Computed values

GGA-PBEsol predicts that CaIr2Al3 (space group P4/mmm) has a volume per atom of 16.2 Å³ per atom.
PBEsol+D3(BJ) gives CsNaAg2Se2 (space group P-3m1) a volume per atom of 24.2 Å³ per atom.
GGA-PBEsol gives TaNb5C3 (space group R3) a volume per atom of 13.8 Å³ per atom.
HISS gives LaPd2Si (space group R-3m) a volume per atom of 20.1 Å³ per atom.
r2SCAN+SOC predicts that InAl3P3As (space group Pm) has a volume per atom of 22.3 Å³ per atom.
PET-OMAD-S (machine-learned potential) predicts that Ge3P2As (space group C2/m) has a volume per atom of 20.8 Å³ per atom.
r²SCAN gives zinc-blende beryllium monosulfide (-1% biaxial strain in the (111) plane) a volume per atom of 14.2 Å³ per atom.
MS0 gives La2YTi (space group Pmmm) a volume per atom of 29.7 Å³ per atom.
HISS+SOC gives IrSn2 (space group Fm-3m) a volume per atom of 20.9 Å³ per atom. When IrSn2 (Fm-3m) is measured, the volume is 21.22 Å³/atom (diffraction).
HISS+SOC gives SrLaAg2Ge2 (space group P-3m1) a volume per atom of 25.1 Å³ per atom.
GGA-PBEsol gives CuAsN2 (space group I-42d) a volume per atom of 11.1 Å³ per atom.
PET-OMat-S+D3(BJ) (machine-learned potential) gives Al3P2As (space group P-4m2) (at 2 GPa) a volume per atom of 20.6 Å³ per atom.
GGA-PBEsol gives Pb2Cd2S3Te (space group R3m) a volume per atom of 30.7 Å³ per atom.
PET-MAD-S 1.6 (machine-learned potential) gives Ti2Pt2GeSn (space group R3m) a volume per atom of 18.7 Å³ per atom.
AM05 gives CaAlIn5 (space group P4/mmm) a volume per atom of 25.0 Å³ per atom.
r²SCAN predicts that CaTaNO2 (space group P4mm) has a volume per atom of 13.4 Å³ per atom.
r²SCAN predicts that InGa4AlNSb5 (space group Cm) has a volume per atom of 26.3 Å³ per atom.
vdW-DF2 gives SrLaNi4 (space group F-43m) a volume per atom of 18.5 Å³ per atom.
vdW-DF3-opt2 gives LiInSeS (space group I212121) a volume per atom of 24.3 Å³ per atom.
MACE-MPA-0+D3(BJ) (machine-learned potential) gives Mg2Cd5Se7 (space group R3m) a volume per atom of 28.1 Å³ per atom.
rev-vdW-DF2 gives Ba2MgIn3 (space group Cm) (at 0.5 GPa) a volume per atom of 32.9 Å³ per atom.
vdW-DF-cx gives Ti6Nb2VZn3 (space group Cmmm) a volume per atom of 15.7 Å³ per atom.
r2SCAN+D4 gives RbKNa2MgZn3P4 (space group Cm) a volume per atom of 22.3 Å³ per atom.
BLYP predicts that TiMoInC (space group P-6m2) has a volume per atom of 15.6 Å³ per atom.